{"formula": "Ce2Nd2O7", "sg": "Cmcm", "xc": "G₀W₀@r2SCAN, before the exciton", "remark": "4f levels left out", "computed Eg (G0W0, no excitonic correction) [eV]": 3.79}
{"formula": "monoclinic Bi1 La2 O5", "sg": "P2_1/c", "xc": "r²SCAN", "formation energy [eV atom⁻¹]": -2.7}
{"formula": "rhombohedral Ba1 Nb2 O11 V2", "sg": "R-3m", "xc": "r²SCAN", "bulk elastic modulus [GPa]": 92}
{"formula": "Na5GdMo4O16", "sg": "I41/a", "xc": "r²SCAN", "remark": "the magnetic order is undecided", "maximum magnetic moment on an individual atom [μ_B]": 6.89, "magnetic polarization J [T]": 0.22, "energy by which FM order is favored over the best competing order [meV per magnetic atom]": 0.0}
{"formula": "Mg6NiO8", "sg": "Fm-3m", "xc": "r²SCAN", "bulk elastic modulus [GPa]": 155}
{"formula": "rhombohedral Nd3 Pt2", "sg": "R-3", "xc": "r2SCAN+rVV10", "atomic volume [Å³ per atom]": 26}
{"formula": "Sc4TiN5", "sg": "I4/mmm", "case": "(001) surface", "xc": "r²SCAN", "remark": "on the first side of (001), N next to Sc, H to N and Sc", "r2SCAN E_act for NH3_ads dissociation [eV]": 0.60, "ΔE‡_diss from NH3(g) (r²SCAN) [eV]": 0.01, "ETS(NH3 dissociation, r²SCAN) [eV]": 0.005}
{"formula": "CaTi4(PO4)6", "sg": "R-3", "xc": "HSE06", "formation energy [eV atom⁻¹]": -2.8}
{"formula": "SbSiTe3", "sg": "R-3", "xc": "QSGW", "computed band gap [eV]": 0.8, "experimental value": "band gap 0.6 eV (powder, optical absorption edge)"}
{"formula": "monoclinic double perovskite Lu2NiMnO6", "xc": "r2SCAN+U", "maximum magnetic moment on an individual atom [μ_B]": 2.70, "magnetic polarization J [T]": 0.55, "energy by which FM order is favored over the best competing order [meV per magnetic atom]": 9, "experimental value": "saturation moment per atom 0.52 μB (2.5 K, magnetometry)"}
{"formula": "hexagonal Ga4 Nb5", "sg": "P6_3/mcm", "xc": "r²SCAN", "modulus of rigidity [GPa]": 100, "modulus of elasticity in tension [GPa]": 252}
{"formula": "orthorhombic Ca1 Cd1 O2", "sg": "Pnma", "xc": "r²SCAN", "hydrogenic donor binding energy [meV]": 18.7, "effective donor Bohr radius aD [Å]": 23.4, "effective static dielectric constant seen by a point charge": 16.4}
{"formula": "Sc5SbTe4", "sg": "R-3m", "xc": "r2SCAN+rVV10", "atomic volume [Å³ per atom]": 25}
{"formula": "cubic Co1 Ni3 Si8", "sg": "Pm-3m", "xc": "r²SCAN", "ρ [g/cc]": 4.98, "decomposition energy (negative if stable) [meV/atom]": -18, "atomisation energy per atom [eV atom⁻¹]": 5.06, "total density of states (TDOS) at EF [per eV per atom]": 0.14}
{"formula": "Nd2MnN3", "sg": "Immm", "case": "(001) surface", "xc": "r²SCAN", "specific surface energy [J/m^2]": 1.3}
{"formula": "monoclinic La2 Mn2 N1 Si2", "sg": "C2/m", "xc": "r²SCAN", "formation energy [eV atom⁻¹]": -0.9}
{"formula": "trigonal Bi2 Fe1 O6", "sg": "P321", "xc": "r²SCAN", "atomic volume [Å³ per atom]": 13}
{"formula": "monoclinic Rb2Mo3O10 (dirubidium trimolybdate)", "sg": "C2/c", "xc": "HSE06", "atomic volume [Å³ per atom]": 18}
{"formula": "příbramite (copper antimony diselenide)", "xc": "HSE06", "computed smallest valence-to-conduction band separation at the same k-point [eV]": 1.28, "computed E_gap with SO coupling [eV]": 1.17, "experimental value": "optical gap 1.05 eV"}
{"formula": "LiSnCl3", "sg": "R3c", "xc": "r2SCAN+rVV10", "magnetic moment [μB per atom]": 0.0}
{"formula": "MnZn2", "sg": "I41/amd", "xc": "r²SCAN", "atomic volume [Å³ per atom]": 14}
{"formula": "trigonal Ga2 Si1 Te1", "sg": "P-3m1", "xc": "r2SCAN+rVV10", "ρ [g/cc]": 4.80, "decomposition energy (negative if stable) [meV/atom]": 101, "atomisation energy per atom [eV atom⁻¹]": 3.45, "total density of states (TDOS) at EF [per eV per atom]": 0.10}
{"formula": "rhombohedral C4 Nb1 Zr3", "sg": "R-3m", "case": "(01-18) face", "xc": "PBEsol", "specific surface energy [J/m^2]": 1.7}
{"formula": "NaLi3SiO4", "sg": "I4/m", "case": "(001) surface", "xc": "r²SCAN", "specific surface energy [J/m^2]": 0.8}